Simulation summary

* MoPt4Ni3 (I4/mmm): BLYP DOS within ~0.2 eV of EF 1.320 states/eV per atom
* CeCoNiAs2 (P4/nmm), -1.2% uniaxial strain along [110]: DFT (PBEsol) calculated energy band gap 0.0 eV
* La2NiSnO6 (P4/mmm): HSE03 magnetization M 0.2 μB/atom
* V2B (I4/mcm): HSE06 hybrid DFT DOS within ~0.2 eV of EF 0.392 states/eV per atom
* LaMn2GeSi (I4mm), +1.5% equibiaxial strain in (001), other strain components zero: AM05 magnetization M 0.7 μB/atom
* Na2Li2TiS2O2 (C2/m), at 16 GPa: r2SCAN meta-GGA median energy of optical excitations 4.732 eV
* CrRh6Ru (P4/mmm): DFT (PBEsol) c13 192.8 GPa, c33 460.2 GPa, c44 220.0 GPa, largest atomic spin magnetic moment 1.841 μB, Poisson's ratio from the Hill-averaged bulk and shear moduli 0.238, longitudinal sound speed in the polycrystalline material 6.602 km/s
* Ca2TaO3 (Immm), at 12 GPa: r2SCAN meta-GGA calculated energy band gap 0.0 eV
* strontium metatantalate (P-31m), biaxial ε∥ = -1.2%, (10-10) plane: MACE-MPA-0+D3(BJ) (machine-learned potential) volume 14 Å³ per atom; vs lab value: unstrained SrTa2O6 (Pnma): volume = 13.12 Å³/atom (diffraction)
* Zr6CN5 (C2/m), -2% uniaxial strain along [010]: SevenNet-0 (machine-learned potential) strain energy Es 4.073 meV atom⁻¹, σ_uniaxial (tensile > 0) -5.259 GPa
* BeMnS2 (I-42d): WC effective mass of electrons 2.49 m0
* W2RuNi2Si4 (P3m1): OFR2 enthalpy of formation -0.1 eV per atom
* Ta2V3Rh (R-3m): DFT (PBEsol) c33 393.3 GPa, c44 85.71 GPa, Poisson's ratio from the Hill-averaged bulk and shear moduli 0.332, longitudinal sound speed in the polycrystalline material 5.494 km/s, transverse sound velocity vt of the polycrystalline aggregate 2.755 km/s, Debye temperature (elastic) 375.6 K
* MnIr4CuCd2 (P4/mmm): GAM (remark: doubtful) volume 16 Å³ per atom
* Ba2CoCuN (P4/mmm): DFT (PBEsol) bulk elastic modulus 64 GPa
* Sc4BiS3 (I4/mmm), -1% strain applied along the [110] axis: r2SCAN meta-GGA volume 20 Å³ per atom
* β-moly disilicide (P6222), -0.5% strain applied along the [11-20] axis: r2SCAN meta-GGA lowest photon energy hν with α ≥ 10 μm⁻¹ 1.342 eV, reflectance (589 nm) 55.19 %, index of refraction n for 589 nm light 5.527, extinction coefficient at 589 nm 2.594, index of refraction n for 193 nm light 2.534, extinction coefficient at 193 nm 3.666; vs lab value: unstrained MoSi2 (C11b, I4/mmm): refractive index = 4.744 (single crystal, at 619.9 nm, in the basal plane, ellipsometry)
* Sc4FeZn3 (P4/mmm): PBEsol+DMFT largest persistent d-electron local moment in the paramagnet 0.176 μB, instantaneous d-shell moment (maximum over sites) 1.678 μB, effective mass enhancement 1.054
* Ba5Al6 (P-6m2): rev-vdW-DF2 DOS within ~0.4 eV of EF 0.632 states/eV per atom
* Mg2Al (Pnma): OFR2 enthalpy of formation 0.0 eV per atom
* MnCo2Pb (Fm-3m), -1.5% strain applied along the [001] axis: DFT-LDA magnetization M 1.3 μB/atom
* YLuZr6Cu4 (I4mm): MACE-MPA-0 (machine-learned potential) (remark: without LO-TO splitting) highest optical phonon frequency at Γ 183 1/cm
* CdZn3S3Se (Cm): evGW0@r2SCAN calculated direct band gap 2.978 eV
* Sn5Se2I6 (C2/m): DFT-LDA calculated direct band gap 1.278 eV
* Ba2AlSnP (P21/m): r2SCAN meta-GGA (remark: doubtful: the gap is so narrow that the bands may be inverted) hole effective mass (harmonic mean over directions) 0.224 m0
* FePb4 (P4/mcc), using the FeSn4 cell parameters: r2SCAN meta-GGA (remark: doubtful) bulk elastic modulus 101 GPa
* CaLaSn4 (F-43m): r2SCAN meta-GGA ρ_calc 6.309 g/cc, mean NN distance 3.298 Å, lattice parameter a 8.829 Å, mean Sn-site bond distance (CN = 6) 3.122 Å
* Li4YSc3Te8 (C2/m): HISS+SOC calculated energy band gap 1.3 eV
* HfZr2NbSe8 (P2/m): rev-vdW-DF2 volume 24 Å³ per atom
* Ni2AgIn2 (P3m1): HSE06 hybrid DFT (remark: without LO-TO splitting) highest optical phonon frequency at Γ 221 1/cm
* molybdenum(VI) sulfide (Pnma), biaxial ε∥ = +1.2%, (001) plane: r2SCAN+rVV10 lattice parameter a 15.10 Å, cell length b 4.472 Å, lattice parameter c 5.867 Å, ρ_calc 3.221 g/cc, mean NN distance 2.186 Å, minimum first-shell distance around S 2.102 Å
* RhPdIn2 (Fm-3m): HISS frequency of the lowest Γ-point optical mode (negative values denote imaginary frequencies) 109.2 1/cm